Computed values

With PET-OMAD-S (machine-learned potential), we obtain for Ti5AlC2 (P-6m2) an elastic constant C44 of 63.49 GPa, a Poisson's ratio (Hill average) of 0.244, a longitudinal speed of sound in a polycrystal of 7.274 km/s, a transverse speed of sound in a polycrystal of 4.234 km/s and an elastic Debye temperature of 583.9 K.

Calculations on MoFe2AuN (P4/mmm) with PET-OMat-S (machine-learned potential) yield an elastic constant C44 of 56.48 GPa, a Poisson's ratio (Hill average) of 0.328, a longitudinal speed of sound in a polycrystal of 4.972 km/s, a transverse speed of sound in a polycrystal of 2.517 km/s and an elastic Debye temperature of 360.0 K.

With MACE-MPA-0 (machine-learned potential), we obtain for Zr2TaMn3 (P4/mmm) an elastic constant C44 of 62.55 GPa, a Poisson's ratio (Hill average) of 0.292, a longitudinal speed of sound in a polycrystal of 5.240 km/s, a transverse speed of sound in a polycrystal of 2.842 km/s and an elastic Debye temperature of 377.4 K.

Calculations on Ca2MgPt4Ge3 (P-4m2) with PET-OMat-S (machine-learned potential) yield an elastic constant C44 of 35.95 GPa, a Poisson's ratio (Hill average) of 0.393, a longitudinal speed of sound in a polycrystal of 3.646 km/s, a transverse speed of sound in a polycrystal of 1.531 km/s and an elastic Debye temperature of 192.3 K.

With PET-OMat-S (machine-learned potential), we obtain for rhombohedral intermetallic LaPt4NiGa2 (No. 166) an elastic constant C44 of 36.29 GPa, a Poisson's ratio (Hill average) of 0.379, a longitudinal speed of sound in a polycrystal of 3.664 km/s, a transverse speed of sound in a polycrystal of 1.619 km/s and an elastic Debye temperature of 209.0 K.

Calculations on tetragonal intermetallic FeRhCu2 (No. 123) with PET-OMat-S (machine-learned potential) yield an elastic constant C44 of 92.22 GPa and a Poisson's ratio (Hill average) of 0.328.

With SevenNet-0 (machine-learned potential), we obtain for tetragonal intermetallic IrPd (No. 141) an elastic constant C44 of 104.2 GPa, a Poisson's ratio (Hill average) of 0.395, a longitudinal speed of sound in a polycrystal of 4.217 km/s, a transverse speed of sound in a polycrystal of 1.758 km/s and an elastic Debye temperature of 241.4 K.

With r2SCAN, we obtain for trigonal intermetallic Cu5Al3 (No. 156) an elastic constant C44 of 49.37 GPa, a Poisson's ratio (Hill average) of 0.339, a longitudinal speed of sound in a polycrystal of 5.441 km/s, a transverse speed of sound in a polycrystal of 2.686 km/s and an elastic Debye temperature of 382.3 K.

Calculations on In4BP2As3 (R3m) with PET-OMAD-S (machine-learned potential) yield an elastic constant C44 of 24.63 GPa, a Poisson's ratio (Hill average) of 0.321, a Vickers hardness (empirical estimate) of 3.936 GPa, a longitudinal speed of sound in a polycrystal of 4.360 km/s, a transverse speed of sound in a polycrystal of 2.239 km/s and an elastic Debye temperature of 258.2 K.

With EAM (force field), we obtain for tetragonal intermetallic FeNi5Al2 (No. 139) an elastic constant C44 of 61.78 GPa, a Poisson's ratio (Hill average) of 0.329, a longitudinal speed of sound in a polycrystal of 4.602 km/s, a transverse speed of sound in a polycrystal of 2.325 km/s and an elastic Debye temperature of 336.5 K.

Calculations on tetragonal intermetallic Nb4Sn3 (No. 139) with PET-OMat-S (machine-learned potential) yield an elastic constant C44 of 59.04 GPa, a Poisson's ratio (Hill average) of 0.296, a longitudinal speed of sound in a polycrystal of 4.989 km/s, a transverse speed of sound in a polycrystal of 2.687 km/s and an elastic Debye temperature of 329.5 K.

With PET-OMat-S (machine-learned potential), we obtain for trigonal NaCuCoTeSe (No. 156) an elastic constant C44 of 13.65 GPa, a Poisson's ratio (Hill average) of 0.326, a longitudinal speed of sound in a polycrystal of 3.168 km/s, a transverse speed of sound in a polycrystal of 1.610 km/s and an elastic Debye temperature of 192.7 K.

With PET-OMat-S (machine-learned potential), we obtain for tetragonal intermetallic La2Cu3Sn6 (No. 107) an elastic constant C44 of 11.12 GPa, a Poisson's ratio (Hill average) of 0.348, a longitudinal speed of sound in a polycrystal of 3.587 km/s, a transverse speed of sound in a polycrystal of 1.731 km/s and an elastic Debye temperature of 200.3 K.

Calculations on trigonal ZnHg5S2Te4 (No. 156) with Stillinger-Weber (force field) yield an elastic constant C44 of 15.41 GPa, a Poisson's ratio (Hill average) of 0.350, a longitudinal speed of sound in a polycrystal of 3.056 km/s, a transverse speed of sound in a polycrystal of 1.468 km/s and an elastic Debye temperature of 158.7 K.

Calculations on rhombohedral ZrTeHI (No. 160) with PET-OMat-S+D3(BJ) (machine-learned potential) yield an elastic constant C44 of 15.38 GPa and a Poisson's ratio (Hill average) of 0.241.

In the lab, Au (Fm-3m) shows a C44 of 42.4 GPa (single crystal, 300 K), a Poisson's ratio of 0.43, a longitudinal speed of sound of 3240 m/s (293 K, hard drawn), a transverse speed of sound of 1200 m/s (293 K, hard-drawn) and a Debye temperature of 175 K (resistivity, electrical conductivity). With PBEsol, we obtain for gold (Au) an elastic constant C44 of 35.11 GPa, a Poisson's ratio (Hill average) of 0.435, a longitudinal speed of sound in a polycrystal of 3.279 km/s, a transverse speed of sound in a polycrystal of 1.110 km/s and an elastic Debye temperature of 146.2 K.

Calculations on tetragonal intermetallic Zr4MoGa (No. 124) with MACE-MPA-0 (machine-learned potential) yield an elastic constant C44 of 41.36 GPa, a Poisson's ratio (Hill average) of 0.372, a longitudinal speed of sound in a polycrystal of 4.444 km/s, a transverse speed of sound in a polycrystal of 2.005 km/s and an elastic Debye temperature of 244.8 K.

Calculations on SrLi6F8 (R-3) with PET-MAD-S 1.6 (machine-learned potential) yield an elastic constant C44 of 25.54 GPa, a Poisson's ratio (Hill average) of 0.311, a longitudinal speed of sound in a polycrystal of 5.610 km/s, a transverse speed of sound in a polycrystal of 2.939 km/s and an elastic Debye temperature of 447.1 K.

Calculations on tetragonal intermetallic Hf8Mo (No. 139) (at the lattice parameters of Ta8Mo) with SevenNet-l3i5 (machine-learned potential) yield an elastic constant C44 of 42.24 GPa, a Poisson's ratio (Hill average) of 0.440, a longitudinal speed of sound in a polycrystal of 3.816 km/s, a transverse speed of sound in a polycrystal of 1.252 km/s and an elastic Debye temperature of 161.8 K.

Calculations on rhombohedral intermetallic V2Mo3 (No. 166) with MACE-MPA-0 (machine-learned potential) yield an elastic constant C44 of 122.2 GPa, a Poisson's ratio (Hill average) of 0.349, a longitudinal speed of sound in a polycrystal of 6.812 km/s, a transverse speed of sound in a polycrystal of 3.277 km/s and an elastic Debye temperature of 446.4 K.

Calculations on rhombohedral cesium erbium oxide (CsErO2) (No. 166) with MACE-MPA-0 (machine-learned potential) yield an elastic constant C44 of 28.97 GPa, a Poisson's ratio (Hill average) of 0.258, a longitudinal speed of sound in a polycrystal of 4.362 km/s, a transverse speed of sound in a polycrystal of 2.491 km/s and an elastic Debye temperature of 311.6 K.

Calculations on tetragonal vanadium iridium silicide (V5IrSi2) (No. 115) with PET-OMat-S (machine-learned potential) yield an elastic constant C44 of 102.5 GPa, a Poisson's ratio (Hill average) of 0.267, a longitudinal speed of sound in a polycrystal of 6.722 km/s, a transverse speed of sound in a polycrystal of 3.789 km/s and an elastic Debye temperature of 533.1 K.

Calculations on hexagonal rubidium potassium silver antimonide (RbKAgSb) (No. 187) with SevenNet-l3i5 (machine-learned potential) yield an elastic constant C44 of 11.18 GPa, a Poisson's ratio (Hill average) of 0.326, a longitudinal speed of sound in a polycrystal of 2.615 km/s, a transverse speed of sound in a polycrystal of 1.328 km/s and an elastic Debye temperature of 135.4 K.

Calculations on tetragonal ordered NaLiSe0.5Te0.5 (No. 99) with SevenNet-0 (machine-learned potential) yield an elastic constant C44 of 12.68 GPa, a Poisson's ratio (Hill average) of 0.264, a longitudinal speed of sound in a polycrystal of 3.569 km/s, a transverse speed of sound in a polycrystal of 2.022 km/s and an elastic Debye temperature of 236.2 K.

Calculations on V7Mo (I4/mmm) with PET-OMat-S (machine-learned potential) yield an elastic constant C44 of 5.03 GPa and a Poisson's ratio (Hill average) of 0.453.

Calculations on hexagonal cobalt platinum silicide (CoPtSi) (No. 194) with SevenNet-l3i5 (machine-learned potential) yield an elastic constant C44 of 60.52 GPa, a Poisson's ratio (Hill average) of 0.407, a longitudinal speed of sound in a polycrystal of 5.289 km/s, a transverse speed of sound in a polycrystal of 2.094 km/s and an elastic Debye temperature of 303.3 K.